{"formula": "NaBrO3", "sg": "P213, cubic", "xc": "DFT-r2SCAN", "calculated electronic band gap [eV]": 5.19, "expt.": "optical gap 4.85 eV (single crystal, fundamental absorption, indirect transitions, optical absorption)"}
{"formula": "Na5IO6", "sg": "C2/m, monoclinic", "xc": "DFT-HSE06", "calculated electronic band gap [eV]": 4.03}
{"formula": "Er8Li2H8S9", "sg": "P63/mmc, hexagonal", "xc": "DFT-HSE06", "remark": "4f levels left out", "calculated electronic band gap [eV]": 2.42}
{"formula": "Au3K3As2", "sg": "P-3m1, trigonal", "xc": "r2SCAN+rVV10", "calculated electronic band gap [eV]": 1.64}
{"formula": "Hf3VGeBi", "sg": "P4/nmm", "xc": "r2SCAN+rVV10", "calculated electronic band gap [eV]": 0.00}
{"formula": "Cs4Sb2O5", "sg": "Cm", "xc": "DFT-HSE06", "calculated electronic band gap [eV]": 3.81}
{"formula": "Th2Zr3Pt3", "sg": "Cmcm", "xc": "DFT-r2SCAN", "calculated electronic band gap [eV]": 0.00}
{"formula": "ThCaSi3", "sg": "Cmcm, orthorhombic", "xc": "r2SCAN+rVV10", "calculated electronic band gap [eV]": 0.00}
{"formula": "Ca3SrO4", "sg": "R-3m, rhombohedral", "xc": "DD-r2SCANH with spin-orbit coupling", "calculated electronic band gap [eV]": 6.40}
{"formula": "LiCsS", "sg": "P4/nmm, tetragonal", "xc": "DFT-HSE06", "calculated electronic band gap [eV]": 3.46}
{"formula": "InPbF7", "sg": "P21, monoclinic", "xc": "DFT-HSE06", "calculated electronic band gap [eV]": 4.06}
{"formula": "thiospinel CuIr2S4", "sg": "Fd-3m", "xc": "DFT-HSE06", "calculated electronic band gap [eV]": 0.00, "expt.": "CuIr2S4 (triclinic charge-ordered low-temperature phase, P-1): band gap 0.15 eV (single crystal, infrared reflectance)"}
{"formula": "ScOsSi", "sg": "P4/nmm", "xc": "DFT-r2SCAN", "calculated electronic band gap [eV]": 0.00}
{"formula": "Pd4HgTb8Ba3O20", "sg": "I4/m, tetragonal", "xc": "DFT-r2SCAN", "remark": "4f levels left out", "calculated electronic band gap [eV]": 2.29}
{"formula": "Ga2In2ZnO7", "sg": "P63mc, hexagonal", "xc": "TASK", "calculated electronic band gap [eV]": 2.70, "expt.": "Ga2In2ZnO7 (amorphous): band gap 3.3 eV (film, nominal composition from sputtering target)"}
{"formula": "HgTh(AsO4)2", "sg": "I-4", "xc": "r2SCAN+rVV10", "calculated electronic band gap [eV]": 2.74}